{"formula": "TiWTaAl", "sg": "F-43m", "xc": "EAM (force field)", "Hill shear modulus [GPa]": 47.85, "polycrystalline Young's modulus (Hill) [GPa]": 130.2, "elastic modulus C11 [GPa]": 189.7, "elastic modulus C12 [GPa]": 138.5, "elastic modulus C44 [GPa]": 72.66, "VRH Poisson's ratio": 0.360}
{"formula": "TiTaAl2", "sg": "P4/mmm", "xc": "r2SCAN meta-GGA", "remark": "without LO-TO splitting", "ω_max(Γ) [1/cm]": 315}
{"formula": "LaRuSi", "sg": "P63/mmc", "xc": "DFT (PBEsol)", "theoretical density [g cm⁻³]": 7.092, "average nearest-neighbor distance [Å]": 2.645, "lattice parameter a [Å]": 4.099, "cell parameter along the c axis [Å]": 8.628, "average of the 3 shortest interatomic distances from the Ru site [Å]": 2.366}
{"formula": "TiMoCu2", "sg": "P4mm", "xc": "EAM (force field)", "remark": "doubtful: it relaxed to a cell whose proportions differ from the given one's by over 8%; without LO-TO splitting", "ω_max(Γ) [1/cm]": 245}
{"formula": "3R-CuGaO2", "case": "at 15 GPa", "xc": "GLLB-SC", "computed VBM–CBM gap [eV]": 2.45, "experimental value": "CuGaO2 (R-3m) at ambient pressure: band gap = 2.55 eV (powder, optical absorption)"}
{"formula": "ScTi2B6", "sg": "R-3m", "xc": "DFT (PBEsol)", "density of states within about 0.4 eV of the Fermi energy [states/eV per atom]": 0.201, "Hill shear modulus [GPa]": 251.6, "polycrystalline Young's modulus (Hill) [GPa]": 560.2, "highest zone-center phonon frequency of the computed cell [1/cm]": 890.6, "energy relative to the composition-weighted average of TiB2 and ScB2 in their P6/mmm forms [meV/atom]": 9.673, "VRH Poisson's ratio": 0.114}
{"formula": "cubic GaP", "case": "at 4 GPa", "xc": "DFT (PBEsol)", "me* [m_0]": 0.31, "experimental value": "GaP (F-43m): electron mass = 0.25 m_e (n-type, cyclotron mass, B along [100], pulsed-field cyclotron resonance)"}
{"formula": "GaBP2", "sg": "P-4m2", "case": "-1.5% biaxial strain in the (001) plane", "xc": "DFT (PBEsol)", "Debye temperature derived from elastic moduli [K]": 614.9}
{"formula": "BPSe4", "sg": "I-4", "xc": "DFT-LDA", "elastic modulus C13 [GPa]": 34.09, "elastic modulus C33 [GPa]": 55.89, "elastic modulus C44 [GPa]": 38.07, "VRH Poisson's ratio": 0.246, "longitudinal sound velocity vl (polycrystalline) [km/s]": 3.695, "transverse wave speed cT in a polycrystalline solid [km/s]": 2.146}
{"formula": "LaGa2", "sg": "P6/mmm", "xc": "MS2", "computed VBM–CBM gap [eV]": 0.00, "experimental value": "band gap = 0 eV (a metal, no gap)"}
{"formula": "defect chalcopyrite CdGa2Se4", "sg": "I-4", "xc": "PBEsol+D3", "me* [m_0]": 0.13, "experimental value": "electron mass = 0.14 m_e (single crystal, 13 K, analysis of measured exciton spectra)"}
{"formula": "VZrCSi", "sg": "P4/mmm", "xc": "r2SCAN meta-GGA", "formation enthalpy [eV per atom]": -0.21}
{"formula": "ordered Ga0.5Al0.5N", "sg": "P4/mmm", "case": "at 5 GPa", "xc": "DFT (PBEsol)", "lattice parameter a [Å]": 2.908, "cell parameter along the c axis [Å]": 4.116, "theoretical density [g cm⁻³]": 5.948, "average nearest-neighbor distance [Å]": 2.057, "shortest Al–neighbor distance in the first coordination shell [Å]": 2.057, "maximum first-shell bond length around aluminum [Å]": 2.058}
{"formula": "In2AlPSb2", "sg": "I-4m2", "xc": "DFT (PBE)", "atomic volume [Å³/atom]": 30.8}
{"formula": "δ′-NbN", "xc": "DFT (PBEsol)", "lattice parameter a [Å]": 2.959, "cell parameter along the c axis [Å]": 5.506, "theoretical density [g cm⁻³]": 8.505, "average nearest-neighbor distance [Å]": 2.194, "experimental value": "a = 2.967, c = 5.547 Å (δ', anti-NiAs type); NbN (fcc, Fm-3m): density = 8.4 g/cm³ (298 K)"}
{"formula": "SrMg2Si2", "sg": "P-3m1", "xc": "r2SCAN meta-GGA", "remark": "without LO-TO splitting", "ω_max(Γ) [1/cm]": 280}
{"formula": "SiTiC", "sg": "Cmmm", "xc": "DFT-LDA", "remark": "doubtful: it includes the strain energy of another functional's geometry", "formation enthalpy [eV per atom]": -0.10}
{"formula": "BaAlGeH", "sg": "P3m1", "case": "-1.6% uniaxial strain along [0001]", "xc": "DFT (PBEsol)", "elastic modulus C33 [GPa]": 63.07, "elastic modulus C44 [GPa]": 45.98, "E_strained − E_unstrained [meV/atom]": 0.980, "axial stress under uniaxial loading (tensile positive) [GPa]": -0.873, "VRH Poisson's ratio": 0.188, "longitudinal sound velocity vl (polycrystalline) [km/s]": 4.708}
{"formula": "CaMg2Sb2", "sg": "P-3m1", "xc": "HSE06@PBE", "computed VBM–CBM gap [eV]": 1.33}
{"formula": "zinc-blende AlP", "sg": "F-43m", "case": "+1% uniaxial strain along [111]", "xc": "HSE06@PBE", "computed minimum direct band gap [eV]": 4.056, "experimental value": "unstrained AlP (zincblende, F-43m): smallest direct gap = 3.62 eV (300 K, excitonic gap, photoluminescence)"}
{"formula": "sphalerite ZnSe", "case": "at 1 GPa", "xc": "DFT (PBE)", "mh* (harmonic average over directions) [m_0]": 0.223, "experimental value": "ZnSe (zincblende, F-43m) at ambient pressure: hole mass = 0.6 m_e (300 K)"}
{"formula": "ZrVC2", "sg": "R3m", "xc": "DFT (PBEsol)", "Debye temperature derived from elastic moduli [K]": 431.2}
{"formula": "hcp Ru", "sg": "P6_3/mmc", "case": "at 4.5 GPa", "xc": "DFT (PBEsol)", "atomic volume [Å³/atom]": 13.1, "experimental value": "Ru (P63/mmc) at ambient pressure: volume = 13.55 Å³/atom (diffraction)"}
{"formula": "TiMoN", "sg": "P3m1", "xc": "r2SCAN meta-GGA", "density of states within about 0.2 eV of the Fermi energy [states/eV per atom]": 0.415, "mean Fermi velocity ⟨vF⟩ [10⁵ m/s]": 4.967, "Hill shear modulus [GPa]": 130.9, "polycrystalline Young's modulus (Hill) [GPa]": 333.8, "elastic modulus C11 [GPa]": 457.7, "elastic modulus C12 [GPa]": 107.7}
{"formula": "ZnTe", "sg": "F-43m", "case": "-1.5% biaxial strain in the (110) plane", "xc": "HSE06 hybrid DFT", "computed minimum direct band gap [eV]": 2.267, "experimental value": "unstrained ZnTe (F-43m): band gap = 2.26 eV"}
{"formula": "W2Si3", "sg": "I4/mmm", "xc": "WC", "remark": "doubtful: it includes the strain energy of another functional's geometry", "formation enthalpy [eV per atom]": -0.18}
{"formula": "wurtzite ZnS", "sg": "P6_3mc", "xc": "DFT (PBEsol)", "softest optical mode frequency at q = 0 (negative if unstable) [1/cm]": 69.06, "Tr(κL)/3 at room temperature [W m-1 K-1]": 41.27, "phonon thermal conductivity perpendicular to the c-axis at room temperature [W m-1 K-1]": 40.67, "κL along the c axis at room temperature [W m-1 K-1]": 42.48, "average κL at room temperature (isotopically pure) [W m-1 K-1]": 47.15, "experimental value": "ZnS (F-43m): thermal conductivity = 27 W/(m K) (m-ZnS grade); ZnS (cubic, F-43m): thermal conductivity = 27 W/(m K) (300 K); ZnS (wurtzite, P63mc): thermal conductivity = 27 W/(m K) (in the basal plane)"}
{"formula": "NaCl-type CsBr", "xc": "PET-OMAD-S (machine-learned potential)", "longitudinal sound velocity vl (polycrystalline) [km/s]": 2.259, "transverse wave speed cT in a polycrystalline solid [km/s]": 1.204, "Debye temperature derived from elastic moduli [K]": 111.4, "experimental value": "CsBr (CsCl type, Pm-3m): longitudinal speed of sound = 2.478 km/s (single crystal, 298 K, Hill average of single-crystal constants, ultrasonic pulse), transverse speed of sound = 1.408 km/s (single crystal, 298 K, Hill average of single-crystal constants, ultrasonic pulse); CsBr (Pm-3m): Debye temperature = 149 K (from elastic constants, ultrasonic elastic constants at low temperature)"}
{"formula": "wurtzite BeTe", "sg": "P6_3mc", "xc": "GW (G0W0@PBEsol)", "computed VBM–CBM gap [eV]": 3.01, "experimental value": "BeTe (F-43m): band gap = 2.8 eV (indirect)"}
{"formula": "2H-AlN", "case": "+2% biaxial strain in the (0001) plane, other dimensions held", "xc": "DFT (PBEsol)", "average nearest-neighbor distance [Å]": 1.921, "shortest Al–neighbor distance in the first coordination shell [Å]": 1.921, "maximum first-shell bond length around aluminum [Å]": 1.922}
{"formula": "rock-salt AgCl", "sg": "Fm-3m", "xc": "HSE06@PBE", "computed VBM–CBM gap [eV]": 2.35, "experimental value": "band gap = 3.3 eV (rock-salt, indirect)"}
{"formula": "defect chalcopyrite ZnGa2S4", "xc": "DFT (PBEsol)", "remark": "without LO-TO splitting", "ω_max(Γ) [1/cm]": 362}